DFT results

According to PBEsol, Ba4Bi3 [I-43d] has an atomic volume of 41.1 A^3/atom. When it is measured, the volume is 41.94 Å³/atom (diffraction).
According to rev-vdW-DF2, SnZnS2 [Pm] (-3% biaxial strain in the (010) plane) has an atomic volume of 23.7 A^3/atom.
According to PET-MAD-S 1.6 (machine-learned potential), SrAs2O6 [P-31m] has an atomic volume of 12.5 A^3/atom.
At the PBE+D3 level, GaCuO2 [P3m1] (at a pressure of 6 GPa) shows an atomic volume of 11.6 A^3/atom. Measurements on GaCuO2 (R-3m) at ambient pressure find a volume of 11.32 Å³/atom (diffraction).
According to PBE, PtNa2O3 [Fddd] has an atomic volume of 11.6 A^3/atom. When it is measured, the volume is 11.17 Å³/atom (diffraction).
According to PBEsol, AlAuIr3B7 [Pm] has an atomic volume of 10.5 A^3/atom.
According to PET-OMAD-S (machine-learned potential), Sb3AlPAs3 [Pm] has an atomic volume of 23.0 A^3/atom.
At the Stillinger-Weber (force field) level, ZnCd2SSe2 [Cm] ((100)-plane biaxial strain: +1%) shows an atomic volume of 25.2 A^3/atom.
According to PET-OMAD-S (machine-learned potential), rock-salt LaN [Fm-3m] has an atomic volume of 18.5 A^3/atom. Experimentally, LaN (Fm-3m) has a volume of 18.30 Å³/atom (diffraction).
At the WC level, BC8 Sn shows an atomic volume of 31.4 A^3/atom. In the lab, Sn (I41/amd) shows a volume of 27.05 Å³/atom (diffraction).
According to PBE+D3(BJ), trigonal Se [P3221] (+1% biaxial strain in the (0001) plane) has an atomic volume of 24.8 A^3/atom. Experimentally, unstrained Se (P3121) has a volume of 26.10 Å³/atom (diffraction).
At the PBEsol level, HgP4 [P41212] shows an atomic volume of 20.5 A^3/atom.
At the PBEsol level, cubic perovskite BaNbO3 [Pm-3m] shows an atomic volume of 13.5 A^3/atom. When it is measured, the volume is 13.18 Å³/atom (diffraction).
According to PBEsol, LaGa2 [P6/mmm] has an atomic volume of 23.3 A^3/atom. As measured, LaGa2 (P6/mmm) has a volume of 23.72 Å³/atom (293 K, diffraction).
At the r2SCAN level, ordered Sn0.75Si0.25C [P-43m] shows an atomic volume of 14.4 A^3/atom.
According to PBE, L12 SnPt3 has an atomic volume of 16.7 A^3/atom. Experiment gives SnPt3 (Pm-3m) a volume of 16.00 Å³/atom (diffraction).
At the PBE level, Co8Mn2LaHo [Immm] shows an atomic volume of 14.7 A^3/atom.
At the PET-OMat-S (machine-learned potential) level, GaAlIn2O6 [Cm] shows an atomic volume of 12.2 A^3/atom.
According to rSCAN, Mo ((001)-plane biaxial strain: +2.4%) has an atomic volume of 16.1 A^3/atom. In experiments on unstrained Mo (Im-3m), the volume is 15.57 Å³/atom (diffraction).
According to PBEsol, TlCu2TaS4 [Ama2] (-2.4% biaxial strain in the (001) plane) has an atomic volume of 21.5 A^3/atom. In experiments on unstrained TlCu2TaS4 (Ama2), the volume is 23.07 Å³/atom (diffraction).
At the MACE-MPA-0 (machine-learned potential) level, Al2Ga6PAs7 [P3m1] shows an atomic volume of 23.3 A^3/atom.
According to PBE, ordered Ge0.8Si0.2 [Imma] ((010)-plane biaxial strain: -2.25%) has an atomic volume of 22.4 A^3/atom.
According to r2SCAN, LuScO3 [P3m1] has an atomic volume of 11.7 A^3/atom.
At the PET-MAD-S 1.6 (machine-learned potential) level, Zn2MgO3 [P3m1] (at a pressure of 4 GPa) shows an atomic volume of 11.5 A^3/atom.